Simulation summary

Rb2TeO3 in C2/m by HSE06, of the electrons alone, at long wavelengths => birefringence δ 0.040, optical index n 1.590
monoclinic Bi2Sr in C2/m, #12 by r2SCAN, intrinsic part, bands filled at 300 K => r2SCAN spin Hall conductivity with spin polarization parallel to the spin current 446 ħ/e S/cm, intrinsic spin Hall conductivity calculated with r²SCAN 258 ħ/e S/cm
rhombohedral NbCuN2 in R-3m, #166 by r2SCANh => calculated Eg (direct) 1.34 eV, calculated band gap in the presence of spin-orbit coupling 1.03 eV, D_calc 6.21 g cm⁻³, energy above the lowest-energy combination of other phases 128 meV/atom; vs experiment: optical gap 1.3 eV (optical absorption onset)
tetragonal GaMgLiF6 in P42nm, #102 by r2SCAN0 => magnetic moment 0.00 μB/atom
monoclinic Sb2TeSe2 in C2/m, #12 by r2SCAN+rVV10 => volume per atom 29.9 Å3/atom; vs experiment: Sb2TeSe2 (R3m): volume 28.79 Å³/atom (diffraction)
tetragonal Pt2CoTi in P4/mmm, #123 by r2SCAN => shear modulus of elasticity 126 GPa, elastic modulus (E) 319 GPa
orthorhombic TiCu2O3 in Cmc21, #36 by Boltzmann equation in r2SCAN => off-diagonal share of the lattice thermal conductivity at room temperature from r2SCAN Boltzmann transport 15.31 %, max/min LTC anisotropy at room temperature (DFT-r2SCAN + BTE) 1.48, lattice contribution to the thermal conductivity along the least conducting axis at room temperature, calculated by solving the BTE with the r²SCAN functional 1.53 W/mK, mean ratio of phonon line width to phonon frequency at room temperature (DFT-BTE, r2SCAN) 3.99 %, isotropic average of the lattice thermal conductivity at room temperature at the r2SCAN level 2.01 W/mK
monoclinic Nb5TiC5 in C2/m, #12 by r2SCAN => formation energy -0.72 eV atom⁻¹
tetragonal Zn9AgMn2 in P4/mmm, #123 by r2SCAN, from the optical spectrum => ωp,intra 3.88 eV
tetragonal Zr2SiAs3 in P-4m2, #115 by r2SCAN => shear modulus of elasticity 58 GPa, elastic modulus (E) 150 GPa
trigonal InGeSe3 in P-31m, #162 by G0W0@r2SCAN (with r2SCAN's spin-orbit coupling added) => calculated min. direct gap (G0W0, incl. SOC) 1.87 eV, calculated G0W0+SOC direct–fundamental gap difference 0.30 eV
BeCdSi2As4 in I-4 by HSE06 => calculated Eg (direct) 1.84 eV, calculated band gap in the presence of spin-orbit coupling 1.69 eV